Simulation summary

rhombohedral NaInO2 (R-3m, no. 166) by r²SCAN+D4 -> length of lattice vector a 3.234 Å, unit-cell parameter c 16.242 Å; vs experiment: a = 3.235, c = 16.35 Å (CsCl2I type)
monoclinic Tl3CuNb2Se12 (P21/c, no. 14) by r²SCAN+rVV10 -> length of lattice vector a 9.583 Å, cell parameter along the b axis 13.257 Å, unit-cell parameter c 16.919 Å, angle β between lattice vectors a and c 117.73 degrees
monoclinic GaCl3 (C2/m, no. 12) by r²SCANh -> length of lattice vector a 12.362 Å, cell parameter along the b axis 6.952 Å, unit-cell parameter c 7.200 Å, angle β between lattice vectors a and c 126.53 degrees
IrAs3 (Im-3) by rVV10 -> length of lattice vector a 8.687 Å; vs experiment: a = 8.467 Å
Tl2CdSnSe4 (I-42m) by B3LYP -> length of lattice vector a 8.494 Å, unit-cell parameter c 7.111 Å; vs experiment: a = 8.049, c = 6.857 Å (polycrystal, powder X-ray diffraction)
orthorhombic Cd4P2I3 (Pbca, no. 61) by HSEsol -> length of lattice vector a 12.522 Å, cell parameter along the b axis 12.913 Å, unit-cell parameter c 12.613 Å; vs experiment: a = 12.654, b = 12.89, c = 12.725 Å (diffraction, on the paper's own axes)
CaSnSiO5 (C2/c) by BLYP -> length of lattice vector a 6.884 Å, cell parameter along the b axis 9.042 Å, unit-cell parameter c 7.342 Å, angle β between lattice vectors a and c 113.93 degrees; vs experiment: a = 6.668 Å (X-ray diffraction, on the paper's own axes)
seligmannite PbCuAsS3 by r2SCAN -> length of lattice vector a 7.626 Å, cell parameter along the b axis 8.162 Å, unit-cell parameter c 8.940 Å; vs experiment: a = 7.636, b = 8.081, c = 8.747 Å (diffraction, on the paper's own axes)